TiIn3O6 [R3] | PBEsol | E_f: -1.9 eV atom⁻¹
HfGeSi4N8 [R3m] | PET-OMAD-S (machine-learned potential) | E_f: -0.9 eV atom⁻¹
LaOBiTe2 [P4/nmm] | SevenNet-l3i5+D3(BJ) (machine-learned potential) | E_f: -1.6 eV atom⁻¹
TiTaSiGe [Pmmm] | PET-OMAD-S (machine-learned potential) | E_f: -0.4 eV atom⁻¹
ordered VSi0.75Ge0.25 [Pmmm, orthorhombic] | PBEsol (remark: doubtful: it includes the strain energy of another functional's geometry) | E_f: -0.3 eV atom⁻¹
L12 Pd3Y | LDA | E_f: -0.9 eV atom⁻¹ [experiment: formation enthalpy -316 kJ/mol (direct synthesis calorimetry)]
AlInGa2P3As [Imm2] | PET-OMat-S (machine-learned potential) | E_f: -0.4 eV atom⁻¹
AlB2N4Y [P3m1, trigonal] | LDA (remark: doubtful: it includes the strain energy of another functional's geometry) | E_f: -0.7 eV atom⁻¹
Ca2FeNbO6 [P4/mmm, tetragonal] | PBEsol | E_f: -2.6 eV atom⁻¹
CrF6K2Na [Fm-3m, cubic] | PBE | E_f: -2.8 eV atom⁻¹
LaLuAl2O6 [P4/mmm] | MACE-MPA-0+D3(BJ) (machine-learned potential) | E_f: -3.5 eV atom⁻¹
L12 AlPt3 | PBE | E_f: -0.7 eV atom⁻¹ [experiment: AlPt3 (P4/mbm): formation enthalpy -280 kJ/mol (quoted from the de Boer 1988 and Pretorius 1991 compilations)]